Simulation summary

* Al3B2P3Sb2 (R3m), lattice parameters set to Al3B2P3As2 values: HSE theoretical band gap 0.00 eV
* ScAl2N3 (scandium aluminum nitride) (P3m1): DFT-LDA theoretical band gap 2.82 eV
* Sn3SiGe4 (Cm), -3% uniaxial strain along [001]: HSE theoretical band gap 0.00 eV
* 3R-copper indium oxide, [0001]–[1-100] shear strain: +1.2%: PBE0 theoretical band gap 2.46 eV
* InGa2Al3As6 (indium gallium aluminum arsenide) (P3m1), biaxial ε∥ = +4.5%, (0001) plane: HSE theoretical band gap 0.80 eV
* LaSF (R-3m): GW (G0W0@r2SCAN) theoretical band gap 4.23 eV [observed: LaSF (P4/nmm): band gap = 2.8 eV (optical absorption edge)]
* Li4AgCl5 (lithium silver chloride) (R3m), [1-100] axis strained uniaxially by +1%: HSE theoretical band gap 4.21 eV
* Zr-Ta-Cu compound Zr2Ta2Cu (I4/mmm): TM theoretical band gap 0.00 eV
* Hf-Zr-Ir-Pt compound Hf2ZrIr6Pt3 (C2/m), biaxial ε∥ = +1.5%, (001) plane: HSE theoretical band gap 0.00 eV
* NbCoSi (F-43m), +1.5% uniaxial strain along [111]: r2SCAN50 theoretical band gap 3.56 eV
* V-Cr compound V2Cr3 (I4/mmm), (110) biaxial strain, ε∥ = +1%, ε⊥ = 0: r2SCAN+rVV10 theoretical band gap 0.00 eV
* Sc2BaS2Se2 (Cccm): DSH theoretical band gap 4.33 eV
* SrZrN2 (strontium zirconium nitride) (P4/nmm): r²SCAN theoretical band gap 1.68 eV
* NaInSe2 (sodium indium selenide) (P-3m1): HSE theoretical band gap 1.93 eV
* Mo3Ge4Si2 (C222), lattice parameters set to Ta3Ge4Si2 values: GGA-PBEsol theoretical band gap 0.00 eV
* orthorhombic indium orthovanadate: PBEsol+DMFT theoretical band gap 3.92 eV